Simulation summary

* GaMnNaF₆ (space group P3̄1c): PBE+U maximum local spin moment 4.690 μB
* VMnCd₂O₆ (space group Cmcm): r2SCAN maximum local spin moment 1.760 μB
* Co₂Na₂C₃O₉ (space group Amm2): r2SCAN maximum local spin moment 2.660 μB
* Ni2Zn2Nb2O9 (space group P-3c1): r2SCAN maximum local spin moment 1.670 μB
* CuNd₂O₄ (space group Fmmm): PBEsol maximum local spin moment 2.870 μB; vs expt.: CuNd2O4 (I4/mmm): ordered moment = 1.3 μB (for Nd, 0.4 K, neutron diffraction)
* MnPS3 (space group C2/m), +0.75% uniaxial strain along [010]: LDA maximum local spin moment 4.334 μB; vs expt.: unstrained MnPS3 (monoclinic layered, antiferromagnetic, C2/m): ordered moment = 4.43 μB (for Mn, neutron powder diffraction)
* VMnCuF₆ (space group P4₂nm): r2SCAN maximum local spin moment 4.613 μB
* CuSn₇O₈ (space group Cm): rev-vdW-DF2 maximum local spin moment 0.342 μB
* NiK₂C₂O₆ (space group Fdd2): r2SCAN maximum local spin moment 1.670 μB
* Mn₂MgSe₃ (space group Cmcm), +1.5% biaxial strain in the (001) plane: PBE maximum local spin moment 4.044 μB, energy relative to the unstrained structure 3.217 meV atom⁻¹, mean in-plane normal stress in the tension-positive convention 1.775 GPa
* Ga₁₀FeY₂ (space group I4/mmm): PBE maximum local spin moment 0.900 μB
* Cr₄K₂O₉ (space group P4₂/m): r2SCAN maximum local spin moment 2.020 μB
* rutile MnF₂, +3.6% biaxial strain in the (001) plane: SCAN (remark: not the ground state) maximum local spin moment 4.538 μB; vs expt.: unstrained MnF2 (rutile, P42/mnm): ordered moment = 5 μB (for Mn)
* Cs4MnAs2Cl12 (space group R-3m), -0.75% uniaxial strain along [1-100]: PBEsol maximum local spin moment 4.195 μB, energy relative to the unstrained structure 0.130 meV atom⁻¹, uniaxial stress (+ tensile, − compressive) -0.207 GPa
* LiFePO4 (space group Pnma), -1% biaxial strain in the (001) plane: PBEsol maximum local spin moment 3.579 μB, energy relative to the unstrained structure 1.557 meV atom⁻¹, mean in-plane normal stress in the tension-positive convention -2.107 GPa; vs expt.: unstrained LiFePO4 (olivine, Pnma): ordered moment = 3.93 μB (single crystal, for Fe, 10 K, single-crystal neutron diffraction)
* Zn₃Ni₄Mn₅O₁₆ (space group P4̄m2): PBE+U maximum local spin moment 4.470 μB
* CuBrCl, 2D form: PBE maximum local spin moment 0.003 μB
* perovskite RbMnF3 (space group Pm-3m), +1% biaxial strain in the (001) plane: PBEsol maximum local spin moment 4.089 μB, energy relative to the unstrained structure 1.009 meV atom⁻¹, mean in-plane normal stress in the tension-positive convention 1.156 GPa
* Sr2OsGaO6 (space group Fm-3m): LDA (remark: not the ground state) maximum local spin moment 0.986 μB
* FeNaO₂ (space group C2/m): r2SCAN+rVV10 (remark: doubtful) maximum local spin moment 4.068 μB; vs expt.: FeNaO2 (β, Pna21): ordered moment = 4.2 μB (for Fe, 290 K)
* Bi₄Mn₄Ti₅ (space group R3m): PBE maximum local spin moment 2.540 μB
* CuSe₂O₅ (space group C2/c), +1.5% biaxial strain in the (010) plane, other dimensions held: LDA+U (remark: not the ground state) maximum local spin moment 0.000 μB; vs expt.: unstrained CuSe2O5 (monoclinic, C2/c): ordered moment = 0.52 μB (single crystal, for Cu, 6 K, single-crystal neutron diffraction)
* Mn₃LiNaO₆ (space group C2), +3% uniaxial strain along [100]: PBE+U maximum local spin moment 3.811 μB
* VSe₂ (space group P3̄m1): LDA (remark: not the ground state) maximum local spin moment 0.001 μB, spin polarization P close to the Fermi level 6.08 %
* FeScLa₂O₆ (space group R3̄): PBE maximum local spin moment 3.884 μB
* MnSbS₂Br (space group C2/m), spins alternating (001) planes: PBE maximum local spin moment 4.143 μB
* Cu2FeSnS4 (space group Fmm2), +1.5% uniaxial strain along [100]: LDA maximum local spin moment 2.826 μB
* Rb2NiBi2 (space group Cmcm): PBE maximum local spin moment 0.080 μB
* FeGaO₃ (space group R32), +2.4% biaxial strain in the (11-20) plane: PBE (remark: not the ground state) maximum local spin moment 4.031 μB, energy relative to the unstrained structure 10.19 meV atom⁻¹, mean in-plane normal stress in the tension-positive convention 6.476 GPa; vs expt.: unstrained FeGaO3 (Pna21): ordered moment = 3.9 μB (for Fe, Fe1 site)
* Ni₅La₂B₂ (space group R3̄m): PBE maximum local spin moment 0.000 μB
* CoFe₂Bi₃O₉ (space group C2/m): PBE+U maximum local spin moment 4.210 μB
* CrSBr, sheet: PBE maximum local spin moment 2.630 μB